Crystal; Symmetry; Case; Functional; Remark; Cell volume per atom [Å³ per atom]; expt.
monoclinic Pt3Ni3Ge2Si; Pm, no. 6; ε_biax = -3% in the (001) plane; DFT-PBEsol; -; 13.0; -
orthorhombic manganese disulphide (MnS2); Pnnm, no. 58; -0.75% axial strain in the [100] direction; DFT-PBEsol; -; 13.4; unstrained MnS2 (Pa-3): volume = 18.76 Å³/atom (diffraction)
Cs3RbF4; Cmmm; +1.5% uniaxial strain along [100]; DFT-PBE; -; 27.6; -
monoclinic CdSn2O3; C2/m, no. 12; -1.2% axial strain in the [010] direction; PET-OMAD-S (machine-learned potential); -; 17.5; -
rhombohedral Al4Te3; R-3m, no. 166; -; PBE+D3(BJ); -; 23.5; -
monoclinic ordered GeS0.25Se0.75; Pm, no. 6; -; r2SCAN+rVV10; -; 23.1; -
monoclinic antimony(III) bromide (SbBr3); C2/m, no. 12; -; PBE+D3(BJ); -; 34.0; SbBr3 (P212121): volume = 34.39 Å³/atom (diffraction)
Cs2TiCl6; Fm-3m; at 4.5 GPa; PET-OMat-S+D3(BJ) (machine-learned potential); -; 24.7; Cs2TiCl6 (Fm-3m) at ambient pressure: volume = 29.64 Å³/atom (diffraction)
tetragonal SrHfCu2Sb4; P4mm, no. 99; -; PW91; -; 23.7; -
monoclinic In3Ga3As5Sb; Cm, no. 8; +1.5% axial strain in the [010] direction; DFT (LDA); -; 25.9; -
rhombohedral ordered NaTa0.5Nb0.5O3; R3, no. 146; ε_biax = -1.5% in the (0001) plane; DFT-PBE; -; 12.0; -
orthorhombic ordered W0.5Mo0.5; Cmmm, no. 65; ε_biax = +1.6% in the (100) plane; DFT-PBEsol; -; 15.9; -
Sr2PdAu3Ge4; Ibam; Ibam order with 50% unlike pairs; PET-OMat-S (machine-learned potential); -; 21.7; -
tetragonal TaIrAl2; I-4m2, no. 119; -; DFT-PBEsol; -; 15.1; -
In3GaSbP3; R3m; -1.5% biaxial strain in the (0001) plane; DFT-PBE; -; 26.7; -
trigonal Ga3NPAs; P3m1, no. 156; -; DFT-r2SCAN; -; 18.0; -
Ti4Si3Ge; P2/m; -0.75% uniaxial strain along [100]; DFT-PBE; -; 15.0; -
cubic gold dioxide (AuO2); Fd-3m, no. 227; -; vdW-DF2; -; 17.7; -
monoclinic ordered In0.5Ga0.25Al0.25N; Pm, no. 6; -; DFT-PBE; -; 13.4; -
hexagonal CoAs6Te2; P-62m, no. 189; -; DFT-PBE; -; 21.8; -
tetragonal ordered SnHf0.5Zr0.5O3; P4/mmm, no. 123; -; MACE-MPA-0 (machine-learned potential); -; 14.5; -
rhombohedral ordered Sn0.5Ge0.5Se; R-3m, no. 166; ε_biax = -1.2% in the (0001) plane; DFT-PBE; -; 24.8; -
orthorhombic ordered Hg0.5Zn0.5O; Cmmm, no. 65; -; MACE-MPA-0 (machine-learned potential); -; 16.0; -
tetragonal NaBrF; I4/mmm, no. 139; P = 1.5 GPa; DFT (LDA); -; 17.1; -
open-framework elemental silicon (Si24); Cmcm, no. 63; -; DFT-PBE; -; 22.0; Si (Fd-3m): volume = 20.02 Å³/atom (300 K, diffraction)
cubic Sr2CoMoO6; Fm-3m, no. 225; P = 2 GPa; MACE-MPA-0 (machine-learned potential); -; 12.8; -
tetragonal BaCuSnSe4; I4mm, no. 107; -; SevenNet-l3i5 (machine-learned potential); -; 27.8; -
MgHgAs2O7; C2; -; MACE-MPA-0 (machine-learned potential); doubtful: it relaxed to a cell whose proportions differ from the given one's by over 8%; 14.0; -
trigonal ordered CuGa0.5Al0.5O2; P-3m1, no. 164; -; MACE-MPA-0 (machine-learned potential); -; 10.9; -
monoclinic HfPtS2Se2; P2/m, no. 10; -; r2SCAN+rVV10; -; 22.4; -
NiAs-type molybdenum mononitride; -; -; DFT (LDA); -; 9.7; MoN (P63mc): volume = 10.01 Å³/atom (diffraction)
Al2PAs; R3m; -; PBE+D3(BJ); -; 21.5; -